Calculated properties

compound  symmetry  system  functional  remark  calculated bandgap [eV]  expt.
cubic Nb3Rh  Fm-3m  (110) face, 6.8 Å slab  HISS+SOC  -  0.0  bulk Nb3Rh (Pm-3n): band gap 0 eV (a metal, no gap)
cubic Mg2Sc6O  Fm-3m  (111) face, 15.6 Å slab  PBEsol  -  0.0  -
RhNi3  -  (100)-cut slab, thickness ≈ 8 Å, indexed as {0001} in the underlying hexagonal cell  LDA  -  0.0  -
orthorhombic Sr2OTe  Cmcm  -  r²SCAN+D4  -  2.0  -
tetragonal RbKCaH4  I4mm  -  r2SCAN  -  3.8  -
MnSn2O2Cl2  C2/m  -  HSEsol  not the ground state  2.6  -
trigonal BaLaNi2As2  P-3m1  (11-20) face, 4.1 Å slab  HSE06  -  0.0  -
rhombohedral Zr2TiS3Se3  R3  -  CAM-B3LYP  -  3.5  -
LaCu4Al  Cmmm  -  BEEF-vdW  -  0.0  -
orthorhombic Li3ClI2  Imm2  (100) face, 8.6 Å slab  HSE06  -  5.5  -
V4WSn  Cmmm  -  r2SCAN  -  0.0  -
tetragonal NaGaSe2  I-42d  -  LDA  -  1.7  -
monoclinic AlPS4  C2/m  2D form, 1 layer thick  HSE06+D3  -  3.4  -
orthorhombic K2PdS2  Pbam  (100) face, 10.2 Å slab  r2SCAN  -  0.3  -
tetragonal Au3Cu  I4/mmm  (100) face, 4.0 Å slab  HSE12s  -  0.0  bulk Au3Cu (ordered L1_2, Pm-3m): band gap 0 eV (metallic, no gap)
orthorhombic Ga2SiO5  Cmcm  -  DD-r²SCANH  -  6.7  -